{"formula": "CaCu2In", "sg": "Fm-3m", "xc": "PBEsol", "remark": "doubtful: two programs disagree under PBEsol", "transverse speed of sound in a polycrystal [km/s]": 1.874, "elastic Debye temperature [K]": 240.1}
{"formula": "L12 MnNi3", "sg": "Pm-3m", "case": "-2% uniaxial strain along [001]", "xc": "HSE06", "magnetic moment [μB per atom]": 1.5, "observed": "unstrained Ni0.75Mn0.25 (Pm-3m): saturation moment per atom = 1.02 μB (atomically ordered)"}
{"formula": "CGe3PbSi3", "sg": "Amm2", "xc": "r²SCAN", "volume [Å³ per atom]": 19}
{"formula": "As4Th3", "sg": "R-3m", "xc": "PET-OMat-S (machine-learned potential)", "volume [Å³ per atom]": 27}
{"formula": "Al4GdY", "sg": "F-43m", "xc": "PBEsol", "formation energy [eV per atom]": -0.6}
{"formula": "AgCu6Rh3", "sg": "Pm", "xc": "PBEsol", "density of states within about 0.4 eV of the Fermi level [states/eV per atom]": 0.763, "highest zone-centre vibration of the computed cell [cm⁻¹]": 284.9, "energy of mixing from Rh2Cu3 and Ag2Cu3 in the R-3m structure [meV/atom]": 55.55}
{"formula": "Hf3C2F", "sg": "P-3m1", "xc": "r²SCAN", "volume [Å³ per atom]": 13}
{"formula": "stannite-type Cu2HgSe4Sn", "case": "+1.5% [110] uniaxial strain, lateral dimensions fixed", "xc": "r²SCAN", "mean distance to the nearest neighbour [Å]": 2.485, "shortest distance from Hg to its first shell of neighbours [Å]": 2.698, "longest distance from Hg to its first shell of neighbours [Å]": 2.701}
{"formula": "BCa2Co2Si", "sg": "C2/m", "xc": "PET-OMat-S (machine-learned potential)", "volume [Å³ per atom]": 18}
{"formula": "K2Cu2SSe", "sg": "Amm2", "xc": "r²SCAN", "calculated smallest direct gap [eV]": 1.783}
{"formula": "Cd3Se2Sn2Te3", "sg": "R3m", "xc": "PET-OMat-S (machine-learned potential)", "lowest optical phonon at the zone centre (negative if imaginary) [cm⁻¹]": -30.08}
{"formula": "lonsdaleite Ge", "case": "uniaxial strain ε = -3% along [1-100]", "xc": "Tersoff (force field)", "volume [Å³ per atom]": 22, "observed": "unstrained Ge (Fd-3m): volume = 22.63 Å³/atom (diffraction)"}
{"formula": "Ba2MnO3", "sg": "Immm", "xc": "HSEsol", "magnetic moment [μB per atom]": 0.5}
{"formula": "CaCl6GeNa2", "sg": "R3", "case": "-2.25% isotropic strain within the (0001) plane", "xc": "PBEsol", "volume [Å³ per atom]": 25}
{"formula": "BiRuV", "sg": "F-43m", "xc": "PBEsol", "bulk modulus [GPa]": 159}
{"formula": "CsGaSe2", "sg": "C2/c", "xc": "PBEsol", "transverse speed of sound in a polycrystal [km/s]": 1.236, "elastic Debye temperature [K]": 127.6}